ScFe4Al8 (I4/mmm): theory against experiment

Lattice constant a
- calculated, DFT-PBEsol: 8.519 Å
- calculated, DFT-PBE: 8.6 Å
- calculated, DFT-r2SCAN: 8.612 Å
- measured: 8.602 Å
- measured: 8.623 Å (8 K)

Lattice constant c
- calculated, DFT-PBEsol: 4.95 Å
- calculated, DFT-PBE: 5 Å
- calculated, DFT-r2SCAN: 4.969 Å
- measured: 4.998 Å
- measured: 5.008 Å (8 K)